Calculated properties

Compound & Symmetry & System & Method & Remark & Theoretical band gap [eV] & expt. \\
\hline
Li2TaNbO6 & R3 & -2.25% uniaxial strain along [0001], other dimensions held & HSE06@PBE & - & 5.55 & - \\
WTaN2 & #25 & Pmm2-ordered, unlike-pair fraction 17% & GGA-PBEsol & - & 0.00 & - \\
ordered Ga0.5Al0.5N & #156 & - & HSE06@PBE & - & 4.11 & - \\
Ce2NAs & P3m1 & on the lattice of Y2NAs & GGA-PBEsol & - & 0.00 & - \\
ZrHfBa2O6 & #225 & - & HSE06 hybrid DFT & - & 4.93 & - \\
ordered InP0.75As0.25 & #8 & - & PBE+D3(BJ) & - & 0.34 & - \\
PbInCo3S2 & #166 & (0001) plane strained biaxially by -4.5%, remaining dimensions unchanged & GGA-PBEsol & doubtful: the gap is so narrow that the bands may be crossed or inverted & 0.08 & - \\
Pb2ZrSnO6 & I4mm & - & HSE06 hybrid DFT & - & 3.41 & - \\
Ga2InN3 & #8 & - & HSE06@PBE & - & 1.85 & - \\
AgRbCl2 & #164 & - & r2SCAN meta-GGA & - & 3.08 & - \\
wurtzite aluminium nitride & - & - & HSE06 hybrid DFT & - & 5.60 & band gap = 6.28 eV (hexagonal, 0 K) \\
CZGSe (Cu2ZnGeSe4) & #82 & uniaxial strain ε = -3% along [110] & GGA-PBEsol & - & 0.00 & unstrained Cu2ZnGeSe4 (I-4): band gap = 1.38 eV (powder, diffuse reflectance) \\